{"compound": "TiZrSr2O6", "space_group": "#99", "method": "B3LYP", "calculated VBM–CBM gap [eV]": 4.3}
{"compound": "SiSn(010) slab", "space_group": "#38", "system": "10.7 Å film, hydrogen-capped", "method": "r2SCAN+D3(BJ)", "calculated VBM–CBM gap [eV]": 0.3}
{"compound": "GeSiO4", "space_group": "Cmmm", "system": "(010) surface, 12.3 Å film", "method": "PBE+D3", "calculated VBM–CBM gap [eV]": 2.3}
{"compound": "Sn2Ge6S3Se5", "system": "two-dimensional (2D) nanosheet", "method": "HSE06", "calculated VBM–CBM gap [eV]": 1.5}
{"compound": "ThPTe", "space_group": "P4/nmm", "method": "r2SCAN+SOC", "calculated VBM–CBM gap [eV]": 0.0}
{"compound": "Pb5S2Se3(110) slab", "space_group": "#12", "system": "16.4 Å film", "method": "LDA", "calculated VBM–CBM gap [eV]": 0.9}
{"compound": "CuLiBr2", "space_group": "#115", "method": "PBE+D3(BJ)+SOC", "calculated VBM–CBM gap [eV]": 1.8}
{"compound": "BiSn", "system": "slab model of the (001) surface, about 10 Å thick", "method": "PBEsol", "calculated VBM–CBM gap [eV]": 0.0}
{"compound": "AlGa3O6", "space_group": "R3", "measured": "Al0.5Ga1.5O3 (alloy, monoclinic beta, C2/m): band gap = 5.15 eV (film, XPS energy loss onset)", "method": "HSE06@PBE", "calculated VBM–CBM gap [eV]": 4.7}
{"compound": "alpha-tin monoxide", "space_group": "#129", "system": "two-dimensional (2D) nanosheet, 2 layers", "measured": "SnO (P4/nmm): optical gap = 4.2 eV (nanostructure, 1 layer, electron energy-loss onset)", "method": "optB88-vdW", "calculated VBM–CBM gap [eV]": 1.3}
{"compound": "Cs2Pd3Se4", "space_group": "Fmmm", "method": "PBEsol", "calculated VBM–CBM gap [eV]": 1.0}
{"compound": "Zn6Be4Se3STe6", "space_group": "#6", "method": "PBEsol", "calculated VBM–CBM gap [eV]": 0.7}
{"compound": "Co3Pd", "space_group": "Imm2", "system": "(100) surface, 6.4 Å film", "method": "r2SCAN", "calculated VBM–CBM gap [eV]": 0.0}
{"compound": "Ru2LaP2(101) slab", "space_group": "#139", "system": "11.3 Å film", "measured": "bulk Ru2LaP2 (I4/mmm): band gap = 0 eV (a metal, no gap)", "method": "r2SCAN", "calculated VBM–CBM gap [eV]": 0.0}
{"compound": "Ni3Co2Fe(110) slab", "space_group": "#99", "system": "6.9 Å film", "method": "PBEsol", "calculated VBM–CBM gap [eV]": 0.0}
{"compound": "Mg2PCl(11-20) slab", "space_group": "#187", "system": "11.2 Å film", "method": "PBEsol", "calculated VBM–CBM gap [eV]": 1.5}
{"compound": "Pt2SnS6", "space_group": "#12", "method": "r2SCAN+rVV10", "calculated VBM–CBM gap [eV]": 1.3}
{"compound": "BiSbS2Te", "space_group": "#8", "method": "HSE06@PBE", "calculated VBM–CBM gap [eV]": 1.4}
{"compound": "PtHfSe4", "system": "two-dimensional (2D) nanosheet", "method": "GLLB-SC", "calculated VBM–CBM gap [eV]": 1.4}
{"compound": "vanadium dioxide (VO2)", "space_group": "#62", "system": "(010) surface plane, 5.8 Å film", "measured": "bulk VO2 (phase not stated): band gap = 0.67 eV (semiconducting state, below transition)", "method": "PBE", "calculated VBM–CBM gap [eV]": 0.0}
{"compound": "aluminum oxyfluoride (AlOF)", "space_group": "#59", "method": "PBE0@PBE", "calculated VBM–CBM gap [eV]": 8.1}
{"compound": "zinc-blende CdTe", "space_group": "F-43m", "measured": "band gap = 1.56 eV (bulk)", "method": "PBEsol", "calculated VBM–CBM gap [eV]": 0.5}
{"compound": "lead bromide (PbBr2)", "space_group": "#156", "system": "two-dimensional (2D) nanosheet, 1 layer", "measured": "bulk PbBr2 (Pnma): band gap = 4.23 eV (from exciton spectrum)", "method": "LDA", "calculated VBM–CBM gap [eV]": 2.7}
{"compound": "beta-copper(I) tetraiodomercurate(II)", "system": "(101) surface plane, 5.6 Å film", "measured": "Cu2HgI4 (I-42m): band gap = 1.96 eV (film, optical measurement)", "method": "PBEsol", "calculated VBM–CBM gap [eV]": 1.7}